{"compound": "T′-Pr2CuO4", "space_group": "I4/mmm", "system": "+0.8% biaxial strain in the (001) plane", "method": "DFT (PBE)", "lattice constant a [Å]": 4.002, "cell length c [Å]": 11.87, "crystal density [g/cm^3]": 7.150, "average nearest-neighbor distance ⟨dNN⟩ [Å]": 2.201, "shortest Cu–neighbor distance in the first coordination shell [Å]": 2.001, "d_max from Cu to its first coordination shell [Å]": 2.001, "experiment": "unstrained Pr2CuO4 (I4/mmm): a = 3.962, c = 12.214 Å (diffraction)"}
{"compound": "Sn3C2Ge", "space_group": "P63mc", "system": "+1.5% biaxial strain in the (11-20) plane", "method": "DFT (PBEsol)", "lattice constant a [Å]": 3.785, "cell length c [Å]": 19.51, "crystal density [g/cm^3]": 6.300, "average nearest-neighbor distance ⟨dNN⟩ [Å]": 2.273, "shortest Ge–neighbor distance in the first coordination shell [Å]": 2.534, "d_max from Ge to its first coordination shell [Å]": 2.682}
{"compound": "K2AgInF6", "space_group": "Fm-3m", "method": "DFT (PBEsol)", "lattice constant a [Å]": 8.840, "crystal density [g/cm^3]": 3.990, "average nearest-neighbor distance ⟨dNN⟩ [Å]": 2.314}
{"compound": "MgZnO2", "space_group": "P4/mmm", "system": "-2.4% uniaxial strain along [110]", "method": "DFT (PBE)", "lattice constant a [Å]": 3.017, "cell length c [Å]": 4.324, "crystal density [g/cm^3]": 5.135, "average nearest-neighbor distance ⟨dNN⟩ [Å]": 2.098, "shortest Zn–neighbor distance in the first coordination shell [Å]": 2.098, "d_max from Zn to its first coordination shell [Å]": 2.169}
{"compound": "LiNbNCl", "space_group": "P6̄m2", "method": "DFT (PBEsol)", "lattice constant a [Å]": 3.033, "cell length c [Å]": 13.17, "crystal density [g/cm^3]": 4.728, "average nearest-neighbor distance ⟨dNN⟩ [Å]": 2.297}
{"compound": "Sb₄S₃Te₃", "space_group": "C2/m", "system": "uniaxial [001] strain of +2.4%", "method": "PBE+D3(BJ)", "lattice constant a [Å]": 19.92, "cell length b [Å]": 4.054, "cell length c [Å]": 7.071, "crystal density [g/cm^3]": 5.633, "average nearest-neighbor distance ⟨dNN⟩ [Å]": 2.780, "shortest S–neighbor distance in the first coordination shell [Å]": 2.617}
{"compound": "Ir2PtNiSi4", "space_group": "Pm", "method": "DFT (PBEsol)", "lattice constant a [Å]": 5.318, "cell length b [Å]": 3.492, "cell length c [Å]": 5.984, "crystal density [g/cm^3]": 11.22, "average nearest-neighbor distance ⟨dNN⟩ [Å]": 2.379, "lattice parameter β (conventional cell) [deg]": 90.34}
{"compound": "Mg₂SnPBr₃", "space_group": "P4/mmm", "method": "DFT-LDA", "lattice constant a [Å]": 5.561, "cell length c [Å]": 5.491, "crystal density [g/cm^3]": 4.283, "average nearest-neighbor distance ⟨dNN⟩ [Å]": 2.750}
{"compound": "SnReS₂Se₂", "space_group": "P3m1", "system": "+1% (0001) biaxial strain", "method": "PBE+D3(BJ)", "lattice constant a [Å]": 3.525, "cell length c [Å]": 11.82, "crystal density [g/cm^3]": 6.878, "average nearest-neighbor distance ⟨dNN⟩ [Å]": 2.555, "shortest Se–neighbor distance in the first coordination shell [Å]": 2.557, "d_max from Se to its first coordination shell [Å]": 2.708}
{"compound": "NiAl", "space_group": "R-3m", "system": "+1.5% biaxial strain in the (0001) plane", "method": "DFT (PBEsol)", "lattice constant a [Å]": 2.741, "cell length c [Å]": 11.49, "crystal density [g/cm^3]": 5.706, "average nearest-neighbor distance ⟨dNN⟩ [Å]": 2.485, "shortest Al–neighbor distance in the first coordination shell [Å]": 2.485, "d_max from Al to its first coordination shell [Å]": 2.741, "experiment": "unstrained NiAl (B2, Pm-3m): density 5.9 g/cm³"}
{"compound": "MgSnO2", "space_group": "P4mm", "method": "rev-vdW-DF2", "lattice constant a [Å]": 3.920, "cell length c [Å]": 12.88, "crystal density [g/cm^3]": 4.406, "average nearest-neighbor distance ⟨dNN⟩ [Å]": 2.098}
{"compound": "Cu₂NiSn", "space_group": "Amm2", "system": "-1% (001) biaxial strain", "method": "DFT (PBEsol)", "lattice constant a [Å]": 4.210, "cell length b [Å]": 5.376, "cell length c [Å]": 9.321, "crystal density [g/cm^3]": 9.588, "average nearest-neighbor distance ⟨dNN⟩ [Å]": 2.561, "shortest Sn–neighbor distance in the first coordination shell [Å]": 2.619}